First-principles data

At the PET-MAD-S 1.6 (machine-learned potential) level, SrPb4Se4S (Immm) (-3% biaxial strain in the (100) plane) shows a volume of 28.2 Å³/atom.
According to DFT (PBEsol), CdWSe4 (P2/c) has a volume of 24.1 Å³/atom.
At the PET-OMat-S (machine-learned potential) level, MgV2O5 (Cmcm) (-2.4% uniaxial strain along [001]) shows a volume of 13.1 Å³/atom.
At the MACE-MPA-0 (machine-learned potential) level, HfAlS2 (R-3m) shows a volume of 20.4 Å³/atom.
According to PET-OMat-S (machine-learned potential), AgHg2InSe2S2 (Cm) has a volume of 27.9 Å³/atom.
According to r2SCAN meta-GGA, Mg2PbCl6 (P-31m) (-1.5% biaxial strain in the (0001) plane) has a volume of 24.8 Å³/atom.
Measurements on WN (P-6m2) find a volume of 10.23 Å³/atom (diffraction). According to PET-OMAD-S (machine-learned potential), tungsten mononitride (Pnma) has a volume of 10.1 Å³/atom.
According to MACE-MPA-0 (machine-learned potential), Hf3ZrSb4O2 (Amm2) has a volume of 33.2 Å³/atom.
According to PET-OMat-S (machine-learned potential), Ti2CrIr2NiAl2 (P-4m2) has a volume of 13.8 Å³/atom.
According to DFT (PBEsol), Au3Cu2 (R-3m) has a volume of 15.1 Å³/atom.
At the DFT (PBEsol) level, Ag2TaNbO6 (R3) shows a volume of 12.0 Å³/atom.
According to HSE06 hybrid DFT, Cd4HgSe2Te3 (R3m) (+2.4% uniaxial strain along [11-20]) has a volume of 33.0 Å³/atom.
At the r2SCAN+D3(BJ) level, VSn2S4Se2 (P-3m1) shows a volume of 22.2 Å³/atom.
At the rev-vdW-DF2 level, WHfS2Te2 (P-3m1) (-0.5% biaxial strain in the (0001) plane) shows a volume of 22.1 Å³/atom.
In the lab, unstrained La2Si2O7 (P-1) shows a volume of 13.17 Å³/atom (diffraction). According to r2SCAN meta-GGA, H-type lanthanum pyrosilicate (+1.5% uniaxial strain along [010]) has a volume of 13.4 Å³/atom.
According to MACE-MPA-0 (machine-learned potential), CaAlBr6 (Fm-3m) has a volume of 40.4 Å³/atom.
At the r2SCAN+D3(BJ) level, Sr2AuSb (Fm-3m) shows a volume of 30.0 Å³/atom.
According to r2SCAN meta-GGA, Al5RhPt2 (P3m1) has a volume of 15.1 Å³/atom.
At the rev-vdW-DF2 level, ZrSn2S2Te2Se2 (C2/m) shows a volume of 27.7 Å³/atom.
At the Stillinger-Weber (force field) level, ordered Cd0.25Hg0.75Te (Pmn21) (-1.5% biaxial strain in the (001) plane) shows a volume of 33.2 Å³/atom.
According to DFT (PBEsol), Pt5InGe (P4/mmm) (-1.5% biaxial strain in the (001) plane) has a volume of 15.9 Å³/atom.
At the r2SCAN meta-GGA level, tantalum monophosphide (Cmcm) (+2% biaxial strain in the (001) plane) shows a volume of 16.1 Å³/atom.
According to AM05, Sc3Pd2Ga4 (P-6) has a volume of 16.9 Å³/atom.
According to MACE-MPA-0 (machine-learned potential), Sr3Sc4O9 (R3) has a volume of 14.1 Å³/atom.